Q: What does rev-vdW-DF2 give for tetragonal ScTaO4 (P-4m2)?
A: The hole eff. mass (directional harmonic avg.) is 1.232 mₑ.

Q: What does GGA-PBEsol give for tetragonal ordered Al0.5Ga0.5As (P-4m2) (+0.8% biaxial strain in the (001) plane)?
A: The softest optical mode frequency at q = 0 (negative if unstable) is 58.78 cm^-1.

Task: estimate the PET-OMat-S (machine-learned potential) result for rhombohedral HfSiC2 (R3m) (+1.12% shear strain between [11-20] and [1-100]).
Answer: strain energy E_s 0.422 meV atom⁻¹ and shear stress σ_s 0.983 GPa

Q: What does r2SCAN meta-GGA give for CsCl-type RuAl?
A: The atomic volume is 13.3 Å³ per atom.
When it is measured, the volume is 13.39 Å³/atom (diffraction).

Q: What does HSE06@PBE give for cubic perovskite RbPbCl3 (Pm-3m) (at 2 GPa)?
A: The calculated lowest direct band-gap energy E_dir is 2.239 eV.

Task: estimate the PET-OMat-S+D3(BJ) (machine-learned potential) result for monoclinic CsAuBr2Cl (Cm) (-1% biaxial strain in the (100) plane).
Answer: strain energy E_s 0.693 meV atom⁻¹ and avg. in-plane stress (+ = tension) -0.330 GPa

Task: estimate the r2SCAN meta-GGA result for a sheet of AuHO2 (-0.75% uniaxial strain along a shortest lattice vector).
Answer: calculated lowest direct band-gap energy E_dir 2.172 eV

Q: What does GGA-PBEsol give for TaFeGe (P-62m) (spins alternating (0001) planes)?
A: The lattice parameter a is 6.343 angstrom, the c lattice constant is 3.615 angstrom, the theoretical density is 12.24 g/cm3 and the average nearest-neighbor distance is 2.481 angstrom.

Q: What does CHGNet 0.3.0 (machine-learned potential) give for Cu2ZnGeTe4 (I-42m) (+1% biaxial strain in the (001) plane)?
A: The atomic volume is 28.1 Å³ per atom.

Task: estimate the PBE+D3(BJ) result for rhombohedral InGaSe2Te (R3m) (at 1 GPa).
Answer: ΔV/V -2.108 %

Q: What does GGA-PBE give for rhombohedral Al7As4Sb3 (R3m) (+0.5% biaxial strain in the (0001) plane)?
A: The CBM effective mass is 0.09 mₑ.

Q: What does r2SCAN meta-GGA give for tetragonal TaRuCoAl (P4mm)?
A: The DOS near E_F (about ±0.2 eV) is 0.498 states/eV per atom and the mean Fermi speed is 3.113 10⁵ m/s.

Task: estimate the GGA-PBE result for monoclinic HfTi5N6 (C2/m).
Answer: calculated energy band gap 0.00 eV

Task: estimate the GGA-PBEsol result for SnGeSi2O8 (P2/m) (-0.75% biaxial strain in the (001) plane).
Answer: lattice parameter a 4.363 angstrom, b 2.853 angstrom, c lattice constant 8.919 angstrom, theoretical density 5.618 g/cm3, average nearest-neighbor distance 1.826 angstrom and minimum first-shell distance around Ge 1.884 angstrom

Q: What does EAM (force field) give for rhombohedral TiCu (R-3m) (remark: doubtful: it relaxed to a cell whose proportions differ from the given one's by over 8%)?
A: The Voigt–Reuss–Hill shear modulus is 29.03 GPa, the VRH-averaged elastic modulus E is 78.65 GPa, the second-order elastic constant C11 is 159.9 GPa, the second-order elastic constant C12 is 71.04 GPa, the second-order elastic constant C13 is 51.65 GPa and the second-order elastic constant C33 is 147.2 GPa.
In the lab, TiCu (amorphous) shows a Young's modulus of 96.7 GPa (293 K).

Task: estimate the GGA-PBE result for monoclinic H4CoO2BrCl (Cm) (spins alternating (110) planes).
Answer: atomic volume 14.1 Å³ per atom

Q: What does GGA-PBEsol give for trigonal In2AlAsSb2 (P3m1) (+1.6% biaxial strain in the (0001) plane, other dimensions held)?
A: The strain energy E_s is 5.356 meV atom⁻¹ and the avg. in-plane stress (+ = tension) is 1.706 GPa.

Q: What does PET-MAD-S 1.6 (machine-learned potential) give for rhombohedral MgSiPAs (R3m)?
A: The softest optical mode frequency at q = 0 (negative if unstable) is 63.48 cm^-1.

Task: estimate the GGA-PBEsol result for a sheet of KI (on the lattice of TlI).
Answer: average nearest-neighbor distance 3.426 angstrom, vertical distance between the top and bottom atoms 3.647 angstrom and average nearest-neighbor distance at the 5-coordinate K site 3.438 angstrom

Task: estimate the LAK result for HfZrTi2Ge4Si4 (C222) (+0.75% uniaxial strain along [010]).
Answer: DOS near E_F (about ±0.4 eV) 0.324 states/eV per atom

Q: What does GGA-PBEsol give for cubic SiPb (Pm-3m)?
A: The atomic volume is 22.8 Å³ per atom.

Task: estimate the PBE+D3(BJ) result for monoclinic W2Ti2S7Se (Pm).
Answer: calculated energy band gap 0.00 eV

Task: estimate the DFT-LDA result for trigonal Ag2Cl (P-3m1).
Answer: DOS near E_F (about ±0.2 eV) 0.163 states/eV per atom and mean Fermi speed 9.243 10⁵ m/s

Q: What does r2SCAN meta-GGA give for orthorhombic Sr2ZrTiO6 (Pmm2)?
A: The calculated lowest direct band-gap energy E_dir is 3.494 eV.

Task: estimate the PBEsol+D3 result for Al3PAs2 (Cmc21) (+1.5% uniaxial strain along [010]).
Answer: hole eff. mass (directional harmonic avg.) 0.333 mₑ

Task: estimate the CHGNet 0.3.0 (machine-learned potential) result for orthorhombic In2AlN3 (Immm) (on the lattice of Sc2AlN3).
Answer: compression modulus 355 GPa

Q: What does PET-OMAD-S (machine-learned potential) give for Mg3Zn2O5 (C2/m) (+0.8% biaxial strain in the (001) plane)?
A: The strain energy E_s is 1.108 meV atom⁻¹ and the avg. in-plane stress (+ = tension) is 2.357 GPa.

Task: estimate the HSE06@PBE result for hexagonal Y2InGaS6 (P-6m2) (at 16 GPa).
Answer: calculated lowest direct band-gap energy E_dir 1.872 eV

Task: estimate the GGA-PBE result for hexagonal TaP (P-6m2) (-1.2% biaxial strain in the (0001) plane).
Answer: DOS near E_F (about ±0.2 eV) 0.137 states/eV per atom, strain energy E_s 4.498 meV atom⁻¹ and avg. in-plane stress (+ = tension) -3.710 GPa

Task: estimate the GW (G0W0@PBEsol) result for CdCl2 (R-3m).
Answer: calculated energy band gap 5.26 eV
In the lab, CdCl2 (R-3m) shows a band gap of 6.4 eV (single crystal, near-normal-incidence reflectance).

Q: What does r2SCAN+rVV10 give for monoclinic ordered SnS1.5Se0.5 (Cm) (Cm order with 33% unlike pairs)?
A: The atomic volume is 23.9 Å³ per atom.

Q: What does MACE-MPA-0 (machine-learned potential) give for tetragonal Li2MnCoAs2 (P-4m2) (-0.8% uniaxial strain along [100])?
A: The atomic volume is 15.0 Å³ per atom.